Within MACE-MPA-0 (machine-learned potential), zinc-blende GaSb (space group F-43m) is found to have a V/N of 29.8 Å3/atom.
Within SCAN, rutile SnO2 (space group P42/mnm) (+2% biaxial strain in the (001) plane) is found to have a V/N of 12.4 Å3/atom. Experimentally, unstrained SnO2 (P42/mnm) has a volume of 11.97 Å³/atom (diffraction).
ordered Al0.5Ga0.5N (space group #123) (+1% strain applied along the [110] axis) was studied in PET-OMat-S+D3(BJ) (machine-learned potential), where its V/N equals 8.9 Å3/atom.
MnNiP (space group #189) was studied in PBEsol, where its V/N equals 10.9 Å3/atom.
monoclinic ZrO2 (space group #14) ((001) plane strained biaxially by +3%) was studied in PET-MAD-S 1.6 (machine-learned potential), where its V/N equals 12.2 Å3/atom. Experiment gives unstrained ZrO2 (P21/c) a volume of 11.74 Å³/atom (diffraction).
Within PBEsol, K4InTaCl12 (space group R-3m) is found to have a V/N of 28.0 Å3/atom.
Within PBE, GeSb2Se2Te2 (space group R-3m) (at 1 GPa) is found to have a V/N of 27.4 Å3/atom.
Within PBEsol, BiAgO2 (space group #166) is found to have a V/N of 18.1 Å3/atom.
Cu2AgNi (space group #10) was studied in EAM (force field), where its V/N equals 13.3 Å3/atom.
MgHg3ZnTe5 (space group Cm) was studied in PBEsol, where its V/N equals 33.0 Å3/atom.
Within r2SCAN, GeSc2Se2Te2 (space group #119) (+0.75% strain applied along the [100] axis) is found to have a V/N of 26.8 Å3/atom.
Within Tersoff (force field), SiGe (space group C2/m) (-0.75% biaxial strain in the (100) plane) is found to have a V/N of 21.0 Å3/atom.
ordered Ga0.5Sc0.5N (space group #156) was studied in MACE-MPA-0 (machine-learned potential), where its V/N equals 13.1 Å3/atom.
ordered Sn0.5Si0.5C (space group #186) was studied in PBE, where its V/N equals 13.3 Å3/atom.
Within LDA, MgBeO2 (space group P3m1) (+0.5% uniaxial strain along [1-100]) is found to have a V/N of 9.2 Å3/atom.
Within rev-vdW-DF2, MoSeS (space group #164) is found to have a V/N of 19.3 Å3/atom.
SnGeSeTe (space group #160) was studied in PET-OMat-S (machine-learned potential), where its V/N equals 28.5 Å3/atom.
CsInI2 (space group P-3m1) was studied in PBE, where its V/N equals 51.8 Å3/atom.
Within PBEsol, RuPbS4 (space group #65) is found to have a V/N of 21.5 Å3/atom.
NbCu3Se3S (space group #160) ((11-20) plane strained biaxially by +2%) was studied in PBE+D3(BJ)-ATM, where its V/N equals 22.0 Å3/atom.
Within PBEsol, In3Ni (space group #194) is found to have a V/N of 23.0 Å3/atom.
Within PET-OMat-S (machine-learned potential), Au3Ag2Pt (space group #99) is found to have a V/N of 17.4 Å3/atom.
NiCuBaP2 (space group #119) was studied in MACE-MPA-0 (machine-learned potential), where its V/N equals 19.3 Å3/atom.
GaIn4NAs4 (space group #119) was studied in PBE, where its V/N equals 25.5 Å3/atom.
CuTi (space group #187) (at a pressure of 7.5 GPa) was studied in EAM (force field) (remark: doubtful: it relaxed to a cell whose proportions differ from the given one's by over 8%), where its V/N equals 14.1 Å3/atom. Measurements on CuTi (P4/mmm) at ambient pressure find a volume of 14.08 Å³/atom (diffraction).
Within PBEsol, MgCd2Se3 (space group #156) is found to have a V/N of 27.4 Å3/atom.
PbCl2-type BaI2 was studied in MACE-MPA-0+D3(BJ) (machine-learned potential), where its V/N equals 41.6 Å3/atom. Measurements on it find a volume of 42.18 Å³/atom (diffraction).
L10 TiGa (space group P4/mmm) was studied in PET-OMat-S (machine-learned potential), where its V/N equals 15.8 Å3/atom.
Within PET-OMAD-S (machine-learned potential), Al2InSc3N6 (space group #156) is found to have a V/N of 10.4 Å3/atom.
Within MACE-MPA-0 (machine-learned potential), ZnBe3S2Se2 (space group #156) is found to have a V/N of 17.6 Å3/atom.
Within r2SCAN, WCdCu2O4 (space group #107) is found to have a V/N of 15.9 Å3/atom.
Within PBEsol, AlGaBiInSb4 (space group #5) is found to have a V/N of 33.6 Å3/atom.